ordered CdS0.5Te0.5 (P3m1, trigonal), +3% biaxial strain in the (0001) plane by r2SCAN => mean atomic volume 31.1 Å3/atom
antifluorite potassium oxide by PET-OMAD-S (machine-learned potential) => mean atomic volume 21.2 Å3/atom [experiment: volume 22.22 Å³/atom (diffraction)]
scheelite-type zirconium silicate, -1% biaxial strain in the (001) plane by PBE => mean atomic volume 10.0 Å3/atom [experiment: unstrained ZrSiO4 (I41/a): volume 10.09 Å³/atom (diffraction)]
vacancy-ordered double perovskite cesium hexachlorostannate, +0.75% biaxial strain in the (001) plane by PET-MAD-S 1.6 (machine-learned potential) => mean atomic volume 32.1 Å3/atom [experiment: unstrained Cs2SnCl6 (Fm-3m): volume 30.77 Å³/atom (diffraction)]
ordered Hf0.75Zr0.25S2 (Amm2, orthorhombic) by SevenNet-0 (machine-learned potential) => mean atomic volume 20.5 Å3/atom
HfZrCN (R3m, rhombohedral) by r2SCAN => mean atomic volume 12.3 Å3/atom
HfTiO4 (P21) by PBEsol => mean atomic volume 10.1 Å3/atom
Mg2Zn5O7 (R3m, rhombohedral), at 4 GPa by r2SCAN => mean atomic volume 11.5 Å3/atom